Computed values

Crystal & Symmetry & Case & Method & Result & experimental value \\
\hline
bismuth niobate & Cmmm & under an applied pressure of 4 GPa & PBEsol+SOC & average volume per atom 13.7 A^3/atom & BiNbO4 (P-1) at ambient pressure: volume = 13.55 Å³/atom (diffraction) \\
Fe$_{2}$Co$_{3}$Ni$_{3}$ & P$\bar{4}$m2 & under biaxial strain of +0.75% in the (001) plane & DFT (PBEsol) & a-axis lattice constant 3.530 Å; lattice parameter c 6.825 Å; crystallographic density D$_{x}$ 9.072 g cm⁻³; ⟨d$_{NN}$⟩ 2.447 Å; min. Ni–1NN distance 2.448 Å; distance from Ni to its farthest first-shell neighbor 2.496 Å & - \\